Computed values

compound & space group & system & method & remark & result & observed \\
\hline
Sc5In2N7 & C2/m & -1.5% biaxial strain in the (001) plane & PBEsol & - & calculated minimum direct energy gap 0.753 eV & - \\
monoclinic Li3TaNb2O9 & Cm & - & PBEsol & - & crystal density 4.796 g/cm³; mean nearest-neighbour (NN) spacing 1.905 angstrom; lattice parameter along the a axis 5.655 angstrom; unit cell dimension b 5.508 angstrom; unit cell dimension c 11.82 angstrom; ∠(a, c) of the conventional cell 92.01 degrees & - \\
trigonal Y3Al2BN6 & P3m1 & - & r2SCAN & - & electron effective mass m* 0.27 m0 & - \\
TiSiCSn & R3m & - & rev-vdW-DF2 & - & volume per atom 16 Å³/atom & - \\
cubic AuF & Fm-3m & - & HSE06 & - & calculated energy gap 0.0 eV & - \\
rhombohedral W4Ti & R-3m & - & PBE & - & DOS near EF (about ±0.2 eV) 0.459 states/eV per atom & - \\
CaCdF4 & R-3m & +2.25% biaxial strain in the (10-10) plane & PBE & - & electron effective mass m* 0.57 m0 & - \\
ScVSe2Te2 & P-6m2 & - & PBE+D3(BJ) & - & ΔEf -0.7 eV atom⁻¹ & - \\
hexagonal InCuGa2O4 & P-6m2 & - & PBEsol & - & lattice parameter along the a axis 2.981 angstrom; unit cell dimension c 12.23 angstrom; crystal density 6.735 g/cm³; mean nearest-neighbour (NN) spacing 1.970 angstrom & - \\
LaScBiAlO6 & R3 & +3.6% shear strain between [11-20] and [1-100] & PET-OMAD-S (machine-learned potential) & - & E(ε) − E(0) 3.544 meV per atom; stress in shear 2.181 GPa & - \\
zincblende CdTe & F-43m & uniaxial [001] strain of +1.2% & AM05 & - & volume per atom 35 Å³/atom & unstrained CdTe (F-43m): volume = 34.01 Å³/atom (diffraction) \\
B2 NiAl & Pm-3m & - & PET-OMat-S (machine-learned potential) & - & volume per atom 12 Å³/atom & volume = 11.96 Å³/atom (diffraction) \\
trigonal Cr2SeTe & P-3m1 & - & SCAN & - & magnetic moment 2.0 μB per atom & - \\
Al2S3 & Cc & - & PBEsol & - & calculated minimum direct energy gap 2.830 eV & Al2S3 (α, P61): band gap = 4.1 eV (300 K) \\
trigonal In5AlN6 & P31m & - & PBE & - & calculated minimum direct energy gap 0.343 eV & - \\
trigonal ZrSnSe4 & P-3m1 & - & PBE+D3(BJ) & doubtful: the gap is so narrow that the bands may be inverted & electron effective mass m* 0.43 m0 & - \\
L12 Fe3Ga & - & - & PET-OMat-S (machine-learned potential) & without LO-TO splitting & highest Γ-point phonon frequency 276 cm^-1 & - \\
tetragonal SnS2 & I-42d & - & LDA & doubtful: it includes the strain energy of another functional's geometry & energy per atom referenced to the P63mc structure 134.2 meV per atom & - \\
rhombohedral GaB4N3P2 & R3m & +1% (0001) biaxial strain & PBEsol & - & E(ε) − E(0) 2.573 meV per atom; direction-averaged in-plane stress σip (positive for tension) 4.598 GPa & - \\
Si & Pm-3m & - & LDA & doubtful & DOS near EF (about ±0.4 eV) 0.426 states/eV per atom & - \\
tetragonal SnGe3 & P-4m2 & - & LDA & - & volume per atom 25 Å³/atom & - \\
anti-K2NiF4-type Sr4P2O & - & +3% (001) biaxial strain & PET-OMAD-S (machine-learned potential) & - & volume per atom 27 Å³/atom & - \\
InGaSbAs & Cm & - & r2SCAN+D3(BJ) & - & ΔEf -0.3 eV atom⁻¹ & - \\
monoclinic Al3PAsSb & Cm & - & PBE & - & bulk elastic modulus 65 GPa & - \\